Relaxed structures from a DFT study of Te on C's site in C (Fd-3m)

They can include metastable forms, forms that only their symmetry keeps from distorting, and reference structures, such as a clean host or a free molecule. Many lattices were held, and may come from another functional.

A supercell with the defect (63 C and 1 Te atoms, charge +1, net moment 1 μB), relaxed in r2SCAN:
64
Lattice="0 0 7.1222 0 -7.1222 0 7.1222 0 0" pbc="T T T"
C 4.008 -6.674 0.442
C 2.258 -4.861 0.44
C 0.446 -3.111 0.442
C 3.998 -3.122 0.443
C 5.731 -1.388 0.404
Te 0.359 -6.76 0.528
C 5.727 -4.82 0.462
C 2.3 -1.392 0.462
C 3.13 -5.786 1.339
C 1.333 -3.99 1.339
C 4.86 -3.967 1.333
C 3.153 -2.259 1.333
C 6.684 -2.225 1.326
C 4.894 -0.436 1.326
C 6.475 -5.522 1.535
C 1.597 -0.645 1.535
C 3.996 -4.885 2.233
C 2.234 -3.124 2.233
C 5.782 -3.097 2.228
C 4.023 -1.338 2.228
C 2.3 -6.694 2.282
C 5.731 -6.637 2.278
C 0.425 -4.82 2.282
C 0.483 -1.388 2.278
C 1.335 -5.785 3.124
C 3.112 -4.007 3.117
C 6.677 -3.967 3.149
C 4.9 -2.219 3.109
C 3.153 -0.443 3.149
C 6.684 -0.436 3.115
C 4.858 -5.776 3.151
C 1.344 -2.261 3.151
C 0.446 -6.674 4.001
C 3.998 -6.675 4.012
C 2.225 -4.894 4.005
C 5.777 -4.885 4.014
C 0.445 -3.122 4.012
C 4.005 -3.114 4.004
C 2.234 -1.343 4.014
C 5.782 -1.338 3.987
C 3.129 -5.791 4.881
C 6.671 -5.786 4.88
C 1.328 -3.991 4.881
C 4.893 -4.007 4.897
C 6.677 -2.259 4.857
C 3.112 -2.227 4.897
C 1.333 -0.449 4.88
C 4.86 -0.443 4.857
C 5.727 -6.694 5.71
C 0.425 -1.392 5.71
C 2.258 -6.672 5.751
C 0.447 -4.861 5.751
C 4.005 -4.894 5.784
C 2.225 -3.115 5.784
C 5.777 -3.124 5.775
C 3.996 -1.343 5.775
C 6.475 -0.645 6.412
C 1.466 -5.654 6.544
C 4.886 -5.785 6.675
C 3.129 -3.991 6.681
C 6.671 -3.99 6.676
C 4.858 -2.261 6.666
C 1.335 -2.234 6.675
C 3.13 -0.449 6.676

A supercell with the defect (215 C and 1 Te atoms, charge +1, net moment 1 μB), relaxed in r2SCAN:
216
Lattice="0 0 10.6834 0 -10.6834 0 10.6834 0 0" pbc="T T T"
C 4.023 -10.24 0.448
C 7.555 -10.234 0.441
C 5.786 -8.453 0.446
C 2.268 -8.417 0.443
C 0.444 -6.661 0.447
C 4.02 -6.664 0.446
C 7.541 -6.65 0.447
C 2.23 -4.897 0.446
C 5.785 -4.899 0.445
C 9.345 -4.893 0.444
C 0.449 -3.126 0.442
C 4.035 -3.143 0.448
C 7.546 -3.137 0.438
C 9.285 -1.396 0.399
C 5.79 -1.34 0.444
Te 0.364 -10.333 0.527
C 9.281 -8.374 0.464
C 2.314 -1.402 0.469
C 3.143 -9.35 1.344
C 6.671 -9.341 1.339
C 4.901 -7.561 1.339
C 1.334 -7.543 1.343
C 8.406 -7.512 1.34
C 3.122 -5.783 1.339
C 6.666 -5.774 1.337
C 10.234 -5.775 1.34
C 1.342 -4.012 1.339
C 4.91 -4.018 1.337
C 8.454 -4.006 1.333
C 3.174 -2.278 1.342
C 6.677 -2.23 1.333
C 10.25 -2.234 1.325
C 4.91 -0.45 1.341
C 8.445 -0.436 1.325
C 10.039 -9.085 1.536
C 1.616 -0.648 1.552
C 5.791 -10.237 2.23
C 4.017 -8.453 2.232
C 7.545 -8.441 2.237
C 2.231 -6.668 2.232
C 5.784 -6.67 2.23
C 9.335 -6.648 2.239
C 0.447 -4.893 2.23
C 4.014 -4.9 2.231
C 7.564 -4.89 2.228
C 2.244 -3.14 2.238
C 5.795 -3.12 2.229
C 9.351 -3.114 2.224
C 4.039 -1.349 2.241
C 7.568 -1.334 2.224
C 2.317 -10.257 2.299
C 9.289 -10.197 2.286
C 0.427 -8.374 2.293
C 0.492 -1.396 2.289
C 1.34 -9.345 3.138
C 4.905 -9.346 3.126
C 3.119 -7.565 3.12
C 6.667 -7.557 3.124
C 1.337 -5.779 3.125
C 4.898 -5.786 3.12
C 8.451 -5.772 3.123
C 3.127 -4.017 3.124
C 6.68 -4.004 3.117
C 10.241 -4.006 3.12
C 4.913 -2.233 3.125
C 8.463 -2.221 3.112
C 6.677 -0.443 3.12
C 10.25 -0.436 3.129
C 8.411 -9.331 3.163
C 10.234 -7.512 3.168
C 1.355 -2.273 3.166
C 3.176 -0.449 3.173
C 0.45 -10.234 4.019
C 4.037 -10.24 4.036
C 7.547 -10.232 4.027
C 2.232 -8.453 4.015
C 5.785 -8.452 4.013
C 9.338 -8.441 4.03
C 4.008 -6.676 4.01
C 7.564 -6.67 4.011
C 0.444 -6.65 4.033
C 2.232 -4.899 4.013
C 5.789 -4.896 4.008
C 9.346 -4.89 4.01
C 0.453 -3.137 4.028
C 4.015 -3.121 4.012
C 7.57 -3.114 4.004
C 2.246 -1.347 4.032
C 5.795 -1.338 4.011
C 9.351 -1.334 4.006
C 3.124 -9.347 4.905
C 6.667 -9.345 4.908
C 10.236 -9.341 4.903
C 1.337 -7.56 4.905
C 4.896 -7.565 4.9
C 8.451 -7.557 4.907
C 3.119 -5.788 4.9
C 6.675 -5.784 4.899
C 10.238 -5.774 4.908
C 1.338 -4.018 4.908
C 4.9 -4.008 4.899
C 8.457 -4.004 4.894
C 3.127 -2.233 4.909
C 6.68 -2.227 4.894
C 10.241 -2.23 4.897
C 1.343 -0.448 4.904
C 4.911 -0.446 4.91
C 8.454 -0.443 4.897
C 2.231 -10.239 5.788
C 5.785 -10.239 5.789
C 9.344 -10.237 5.783
C 0.445 -8.453 5.788
C 4.009 -8.455 5.79
C 7.561 -8.452 5.789
C 2.229 -6.675 5.79
C 5.786 -6.675 5.788
C 9.344 -6.67 5.79
C 0.446 -4.899 5.789
C 4.009 -4.898 5.789
C 7.566 -4.896 5.786
C 2.232 -3.123 5.79
C 5.788 -3.118 5.786
C 9.346 -3.12 5.78
C 0.447 -1.34 5.784
C 4.014 -1.34 5.791
C 7.563 -1.338 5.78
C 1.337 -9.346 6.671
C 4.901 -9.348 6.674
C 8.449 -9.346 6.669
C 3.119 -7.564 6.676
C 6.674 -7.565 6.679
C 10.236 -7.561 6.673
C 1.336 -5.783 6.674
C 4.896 -5.787 6.678
C 8.454 -5.786 6.677
C 3.118 -4.009 6.679
C 6.675 -4.008 6.674
C 10.237 -4.018 6.664
C 1.337 -2.234 6.67
C 4.897 -2.229 6.677
C 8.45 -2.233 6.661
C 3.122 -0.448 6.674
C 6.664 -0.446 6.663
C 10.233 -0.45 6.665
C 7.538 -10.24 7.537
C 0.443 -3.143 7.539
C 9.333 -1.349 7.536
C 0.443 -10.24 7.551
C 4.02 -10.239 7.554
C 2.23 -8.454 7.557
C 5.785 -8.455 7.565
C 9.342 -8.453 7.557
C 0.445 -6.664 7.555
C 4.007 -6.676 7.567
C 7.564 -6.676 7.566
C 2.229 -4.898 7.566
C 5.786 -4.898 7.566
C 9.344 -4.9 7.56
C 4.008 -3.12 7.567
C 7.563 -3.121 7.559
C 2.23 -1.341 7.558
C 5.783 -1.34 7.56
C 10.23 -9.35 8.431
C 3.144 -9.35 8.43
C 1.334 -7.54 8.431
C 8.45 -4.017 8.447
C 10.232 -2.278 8.401
C 6.665 -2.233 8.447
C 1.332 -0.452 8.432
C 8.401 -0.449 8.398
C 6.669 -9.347 8.45
C 4.899 -7.564 8.455
C 8.455 -7.565 8.455
C 3.119 -5.784 8.456
C 6.674 -5.788 8.456
C 10.236 -5.783 8.452
C 1.336 -4.013 8.451
C 4.895 -4.009 8.456
C 3.118 -2.228 8.456
C 4.9 -0.448 8.452
C 9.275 -10.257 9.257
C 2.269 -10.236 9.306
C 5.786 -10.239 9.343
C 4.017 -8.454 9.345
C 7.559 -8.453 9.343
C 0.448 -8.417 9.306
C 2.229 -6.667 9.345
C 5.785 -6.675 9.345
C 9.342 -6.668 9.344
C 0.445 -4.897 9.344
C 4.008 -4.899 9.346
C 7.561 -4.899 9.343
C 2.23 -3.122 9.344
C 5.784 -3.123 9.343
C 9.336 -3.14 9.33
C 0.422 -1.402 9.26
C 4.016 -1.341 9.344
C 7.542 -1.347 9.329
C 10.023 -0.648 9.958
C 1.473 -9.213 10.101
C 4.903 -9.346 10.237
C 8.436 -9.345 10.234
C 6.67 -7.56 10.238
C 3.144 -7.54 10.24
C 10.232 -7.543 10.241
C 1.337 -5.78 10.237
C 4.9 -5.783 10.239
C 8.449 -5.779 10.237
C 3.123 -4.013 10.238
C 6.666 -4.018 10.236
C 10.235 -4.012 10.232
C 8.408 -2.273 10.219
C 1.337 -2.242 10.238
C 4.904 -2.234 10.237
C 3.142 -0.452 10.242
C 6.67 -0.448 10.231

A supercell with the defect (63 C and 1 Te atoms, charge +1, net moment 1 μB), relaxed in HSE06 with r2SCAN's correction to the forces for the k-mesh:
64
Lattice="0 0 7.0868 0 -7.0868 0 7.0868 0 0" pbc="T T T"
Te 0.52 -6.693 0.368
C 3.984 -6.645 0.448
C 2.276 -4.795 0.427
C 0.441 -3.103 0.447
C 3.994 -3.106 0.447
C 5.689 -1.393 0.437
C 5.719 -4.833 0.451
C 2.265 -1.385 0.476
C 3.104 -5.759 1.332
C 1.331 -3.972 1.333
C 4.851 -3.971 1.329
C 3.132 -2.249 1.342
C 6.636 -2.234 1.339
C 4.859 -0.446 1.333
C 6.495 -5.602 1.48
C 1.509 -0.657 1.568
C 3.982 -4.873 2.219
C 2.222 -3.109 2.227
C 5.752 -3.106 2.223
C 3.993 -1.338 2.226
C 2.262 -6.667 2.283
C 5.721 -6.638 2.254
C 0.438 -4.833 2.256
C 0.451 -1.393 2.286
C 1.327 -5.76 3.115
C 4.852 -5.76 3.123
C 3.099 -3.987 3.102
C 6.646 -3.971 3.124
C 1.323 -2.248 3.138
C 4.871 -2.218 3.104
C 3.128 -0.443 3.138
C 6.642 -0.446 3.116
C 0.44 -6.645 3.991
C 3.992 -6.643 3.983
C 2.222 -4.864 3.977
C 5.756 -4.873 3.993
C 0.441 -3.107 3.981
C 3.985 -3.102 3.99
C 2.216 -1.332 4.004
C 5.749 -1.338 3.982
C 3.135 -5.745 4.84
C 1.326 -3.947 4.838
C 6.633 -2.249 4.842
C 4.837 -0.443 4.847
C 6.643 -5.759 4.871
C 4.873 -3.987 4.875
C 3.094 -2.209 4.881
C 1.319 -0.434 4.878
C 5.692 -6.667 5.713
C 2.267 -6.605 5.708
C 0.461 -4.795 5.699
C 0.412 -1.385 5.709
C 3.998 -4.864 5.753
C 2.22 -3.088 5.755
C 5.748 -3.109 5.753
C 3.971 -1.332 5.759
C 1.544 -5.476 6.431
C 6.406 -0.657 6.466
C 4.86 -5.76 6.648
C 6.642 -3.972 6.643
C 3.137 -3.947 6.649
C 1.324 -2.223 6.651
C 4.837 -2.248 6.652
C 3.097 -0.434 6.655

A supercell with the defect (63 C and 1 Te atoms, charge +1, net moment 1 μB), relaxed in PBEsol with r2SCAN's correction to the forces for the k-mesh:
64
Lattice="0 0 7.1099 0 -7.1099 0 7.1099 0 0" pbc="T T T"
Te 0.514 -6.705 0.377
C 3.997 -6.667 0.45
C 2.284 -4.811 0.428
C 0.443 -3.114 0.448
C 4.006 -3.116 0.449
C 5.709 -1.397 0.438
C 5.735 -4.846 0.453
C 2.273 -1.39 0.474
C 3.113 -5.778 1.336
C 1.335 -3.986 1.337
C 4.865 -3.982 1.334
C 3.143 -2.256 1.346
C 6.658 -2.241 1.343
C 4.876 -0.447 1.338
C 6.506 -5.611 1.495
C 1.519 -0.665 1.572
C 3.994 -4.889 2.227
C 2.229 -3.119 2.234
C 5.77 -3.116 2.23
C 4.006 -1.342 2.233
C 2.269 -6.69 2.289
C 5.737 -6.659 2.264
C 0.438 -4.846 2.266
C 0.453 -1.397 2.292
C 1.331 -5.779 3.124
C 4.866 -5.778 3.135
C 3.109 -4.001 3.112
C 6.667 -3.982 3.136
C 1.328 -2.255 3.147
C 4.887 -2.225 3.114
C 3.137 -0.445 3.148
C 6.663 -0.447 3.125
C 0.441 -6.667 4.004
C 4.005 -6.665 3.996
C 2.229 -4.88 3.99
C 5.774 -4.889 4.007
C 0.442 -3.116 3.994
C 3.998 -3.112 4.003
C 2.224 -1.337 4.017
C 5.768 -1.342 3.995
C 3.145 -5.764 4.856
C 6.665 -5.778 4.888
C 1.331 -3.96 4.853
C 4.889 -4.001 4.892
C 6.655 -2.256 4.858
C 3.105 -2.216 4.896
C 1.325 -0.436 4.894
C 4.853 -0.445 4.863
C 5.712 -6.69 5.732
C 2.275 -6.631 5.726
C 0.463 -4.811 5.717
C 0.417 -1.39 5.728
C 4.011 -4.88 5.772
C 2.228 -3.099 5.772
C 5.767 -3.119 5.772
C 3.984 -1.337 5.777
C 1.556 -5.493 6.445
C 6.429 -0.665 6.482
C 4.877 -5.779 6.67
C 3.148 -3.96 6.67
C 6.664 -3.986 6.666
C 4.854 -2.255 6.673
C 1.33 -2.231 6.671
C 3.107 -0.436 6.676
